DFT results

Task: estimate the r²SCAN result for tetragonal Rb3CrF7 in P4/mbm, #127.
Answer: largest single-site spin moment (m_max) 1.960 μ_B

Q: What does LAK give for alpha-Zr?
A: The volume per atom is 24.9 A^3/atom.
In the lab, it shows a volume of 23.28 Å³/atom (diffraction).

Q: What does SevenNet-l3i5 (machine-learned potential) give for tetragonal CaF2 in P42/mnm, #136?
A: The volume per atom is 16.4 A^3/atom.
Measurements on CaF2 (Fm-3m) find a volume of 13.59 Å³/atom (298 K, diffraction).

Q: What does LDA give for HfVTiO6 in P3m1 (at 10 GPa)?
A: The volume change is -3.195 %.

Task: estimate the PET-MAD-S 1.6 (machine-learned potential) result for hexagonal GaSb in P6/mmm, #191.
Answer: volume per atom 24.1 A^3/atom

Q: What does PBEsol give for a free-standing 2D crystal of In6TeS5 (remark: doubtful)?
A: The harmonic mean of the directional hole effective masses is 3.470 mₑ.

Task: estimate the HSE06 result for orthorhombic MgPb2S2Se in Imm2, #44 (+1.5% biaxial strain in the (100) plane, other dimensions held).
Answer: theoretical smallest valence-to-conduction band gap at the same k-point 1.735 eV

Q: What does PBE+D3 give for tetragonal K4HI3 in P4/mmm, #123?
A: The softest optical mode frequency at q = 0 (negative if unstable) is -173.8 cm⁻¹.

Q: What does PBE+D3(BJ) give for trigonal TiSnS3Se in P3m1, #156?
A: The volume per atom is 21.1 A^3/atom.

Task: estimate the PBE+D3(BJ) result for gamma-InSe in R3m (+2.25% uniaxial strain along [11-20]).
Answer: volume per atom 29.6 A^3/atom

Task: estimate the PBEsol result for orthorhombic CdHg2Zn2S5 in Imm2, #44.
Answer: E_form -0.57 eV per atom

Q: What does r²SCAN give for orthorhombic Ag2CuSn in Pmn21, #31?
A: The E_form is 0.08 eV per atom.

Task: estimate the r²SCAN result for hexagonal BaSe in P63/mmc, #194 (at 0.5 GPa, started as P63/mmc).
Answer: G_Hill 20.76 GPa, Hill Young's modulus E_H 52.99 GPa and enthalpy referenced to the rock salt (B1) polymorph 72.51 meV atom⁻¹

Task: estimate the PBEsol result for a free-standing 2D crystal of As2S3.
Answer: a 4.120 Å, unit-cell edge length b 11.39 Å, ⟨d_NN⟩ 2.269 Å, vertical distance between the top and bottom atoms 2.683 Å, minimum distance from S to its nearest neighbors 2.259 Å and largest S–ligand distance in the first coordination shell 2.310 Å

Task: estimate the r²SCAN result for orthorhombic Ni3Zn3GaPb in Amm2, #38.
Answer: density of electronic states g(E) within roughly 0.2 eV on either side of the Fermi level 0.468 states/eV per atom

Task: estimate the PBEsol result for Cd2Zn3Te5 in R3m.
Answer: volume per atom 30.4 A^3/atom

Q: What does LDA give for wurtzite CuCl (+0.8% uniaxial strain along [1-100]) (remark: doubtful: it includes the strain energy of another functional's geometry)?
A: The strain-induced change in total energy is 1.607 meV atom⁻¹.

Task: estimate the PET-OMAD-S (machine-learned potential) result for monoclinic CoMoGe2 in P21, #4 (+1% uniaxial strain along [010]).
Answer: strain-induced change in total energy 0.925 meV atom⁻¹ and uniaxial stress σ (positive in tension) 2.237 GPa

Q: What does LDA give for wurtzite GaAs in P63mc, #186?
A: The G_Hill is 45.17 GPa, the Hill Young's modulus E_H is 112.3 GPa, the elastic stiffness coefficient c11 is 139.7 GPa, the elastic stiffness coefficient c12 is 47.20 GPa and the elastic stiffness coefficient c13 is 30.39 GPa.
When GaAs (F-43m) is measured, the shear modulus is 46.6 GPa and the Young's modulus is 124 GPa.

Task: estimate the HSE06 result for orthorhombic Sn2SbVO6 in Pmm2, #25.
Answer: net magnetic moment μ 0.08 Bohr magnetons per atom

Task: estimate the PBEsol result for tetragonal AlAsO4 in I-4, #82 (+0.8% biaxial strain in the (001) plane).
Answer: strain along the (001) plane normal -0.584 %

Q: What does PBE give for A-site-ordered perovskite BaLaCo2O6 in P4/mmm (+4.5% shear strain between [001] and [110])?
A: The ⟨d_NN⟩ is 2.082 Å, the minimum distance from Ba to its nearest neighbors is 2.770 Å and the largest Ba–ligand distance in the first coordination shell is 2.894 Å.

Q: What does HSE06@PBE give for SnSi2O6 in C2 (at 3 GPa)?
A: The theoretical energy gap is 5.32 eV.

Q: What does PBEsol give for YNbO4 in P-4m2?
A: The softest optical mode frequency at q = 0 (negative if unstable) is -193.8 cm⁻¹.